Calculated properties

Crystal  Symmetry  System  experiment  Functional  Remark  Result
ZnGa2SiN4  Pmm2  -  -  rVV10  -  computed minimum direct band gap 1.136 eV
Mo3S4SeTe  Cm  -  -  GFN1-xTB (tight binding)  doubtful: it relaxed to a cell whose proportions differ from the given one's by over 8%  computed minimum direct band gap 1.393 eV
Ga2AlPAs2  I-4m2  -  -  r²SCAN+D3(BJ)  -  computed minimum direct band gap 1.852 eV
Li2InCl3  Immm  -  -  hybrid DFT (HSE06)  -  computed minimum direct band gap 3.918 eV
Cs2AuAs  Cmcm  under biaxial strain of -1.5% in the (001) plane  -  DFT-LDA  doubtful: it relaxed to a cell whose proportions differ from the given one's by over 8%  computed minimum direct band gap 0.740 eV
CaMg5Se6  C2/m  at 4 GPa  -  DD-RSH-CAM  -  computed minimum direct band gap 3.976 eV
Al4GaAs5  Imm2  -  -  hybrid DFT (HSE06)  -  computed minimum direct band gap 2.168 eV
InGaAl4P6  P3m1  under biaxial strain of -3% in the (0001) plane  -  DFT-LDA  -  computed minimum direct band gap 1.503 eV
ordered Ga0.75Al0.25N  P-43m  +2.4% biaxial strain in (001), no Poisson relaxation  Ga0.75Al0.25N (alloy, P63mc): band gap 3.95 eV (film, 106 nm, 300 K, spectroscopic ellipsometry)  WC  -  computed minimum direct band gap 2.013 eV
BaScGeF  P4/nmm  -  -  hybrid DFT (HSE06)  -  computed minimum direct band gap 1.408 eV; Hill-averaged shear modulus GH 23.82 GPa; E_VRH 60.21 GPa; single-crystal elastic constant C11 92.66 GPa; single-crystal elastic constant C12 20.23 GPa; single-crystal elastic constant C13 29.82 GPa
InAuI2  C2/m  -  -  DFT (PBEsol)  doubtful: the gap is so narrow that the bands may be crossed or inverted  computed minimum direct band gap 0.886 eV
gahnite (ZnAl2O4)  -  -1.5% biaxial strain in (001), no Poisson relaxation  -  hybrid DFT (HSE06)  -  computed minimum direct band gap 6.240 eV